Simulation summary

- h-BN (P6₃/mmc), at a pressure of 2 GPa: DFT-LDA cell volume per atom 8.2 Å^3/atom [experiment: BN (P63/mmc) at ambient pressure: volume 9.04 Å³/atom (diffraction)]
- T′-La₂CuO₄ (I4/mmm): r2SCAN meta-GGA lattice constant a 3.991 Å, unit-cell edge length c 12.62 Å, ρ 6.695 g/cm³, mean NN distance 2.211 Å, shortest bond length from La to its first coordination sphere 2.372 Å, distance from La to its farthest first-shell neighbor 2.372 Å [experiment: a = 3.79, c = 13.19 Å (K2NiF4 type, oxygen excess delta, non-superconducting); La2CuO4 (Cmce): density 7.03 g/cm³ (single crystal, annealed in N2)]
- GaAl₃B₂P₆ (P3m1): r²SCAN0 computed Eg (direct) 2.505 eV
- Nb (Im-3m), uniaxially strained by -1.5% along [001]: HSE03+SOC computed VBM–CBM gap 0.00 eV [experiment: unstrained Nb (Im-3m): band gap 0 eV (a metal, no gap)]
- NbIrCo2 (P4/mmm), +1.6% biaxial strain in the (110) plane: r2SCAN meta-GGA (remark: without LO-TO splitting) top zone-centre optical mode 233 cm⁻¹
- ordered Sc₀.₂₅Al₀.₇₅N (P3m1), -1% equibiaxial strain in (0001): vdW-DF2 cell volume per atom 11.8 Å^3/atom
- HfNb3 (P4/mmm): r2SCAN meta-GGA ρλ perpendicular to the c-axis 4.838 10⁻¹⁶ Ω m², c-axis resistivity–mean free path product 4.237 10⁻¹⁶ Ω m²
- ordered Hf₀.₅Ti₀.₅C (Pmmn): PET-OMAD-S (machine-learned potential) cell volume per atom 11.1 Å^3/atom
- TiW2RuN4 (P-3m1): DFT (PBEsol) cell volume per atom 9.8 Å^3/atom
- SnPt₃S₄Se₂Te₂ (P1): HSE06+D3(BJ) density of electronic states g(E) within roughly 0.4 eV on either side of the Fermi level 0.108 states/eV per atom, energy of mixing ΔE_mix (reference states: Pt₂S₂SeTe and Sn₂S₂SeTe, both in space group Cm) -14.34 meV per atom
- τ-MnAl (P4/mmm), -0.8% equibiaxial strain in (110): HSE06 hybrid DFT total magnetic moment per atom 1.83 Bohr magnetons per atom
- VPd₃ (Fmmm): r2SCAN meta-GGA density of electronic states g(E) within roughly 0.4 eV on either side of the Fermi level 0.908 states/eV per atom, DOS spin polarization near EF 37.11 %, largest single-site spin moment (m_max) 1.473 μB
- YBiO₂I₂ (P4mm): r²SCAN+D3(BJ) ΔHf -2.18 eV atom⁻¹
- Cr₂IrRh (P4/mmm): PET-OMat-S (machine-learned potential) (remark: doubtful: the cell and its end members may not have kept one structure) energy of mixing ΔE_mix (reference states: CrRh and CrIr, both in space group P4/mmm) -1.675 meV per atom
- TiVInC (P-3m1): DFT (PBEsol) cell volume per atom 13.8 Å^3/atom
- BaAg₂SiSe₂S₂ (Fmm2): r2SCAN meta-GGA reciprocal of the direction-averaged inverse hole effective mass 0.489 m_e, highest Γ-point phonon frequency of the simulation cell 515.9 cm⁻¹
- LaY2Cd (P4/mmm): PET-MAD-S 1.6 (machine-learned potential) lowest zone-center optical phonon frequency (negative if imaginary) 71.76 cm⁻¹
- V2MoN3 (R32): HSE12s lowest zone-center optical phonon frequency (negative if imaginary) 324.9 cm⁻¹
- Ca4SeTe3 (Cmmm): MN15-L computed Eg (direct) 1.871 eV
- Al₃Ga₃P₄As₂ (P3m1): DFT (PBEsol) reciprocal of the direction-averaged inverse hole effective mass 0.245 m_e, Voigt–Reuss–Hill shear modulus 46.37 GPa, Young's modulus E in the Hill approximation 116.7 GPa, elastic stiffness c11 150.6 GPa, elastic stiffness c12 49.35 GPa
- Cs2HgClBr3 (Immm), +0.5% biaxial strain in the (100) plane: r2SCAN meta-GGA computed Eg (direct) 2.452 eV
- ZnN₆ (P2₁/c), +0.5% equibiaxial strain in (100): r²SCAN+D3(BJ) lowest zone-center optical phonon frequency (negative if imaginary) 32.27 cm⁻¹
- Mn2RuGa3 (P4/mmm): r²SCAN+rVV10 total magnetic moment per atom 1.17 Bohr magnetons per atom
- CaMgAu₂ (P4/mmm), +3.6% shear, axes [100] and [001]: vdW-DF lowest zone-center optical phonon frequency (negative if imaginary) 59.03 cm⁻¹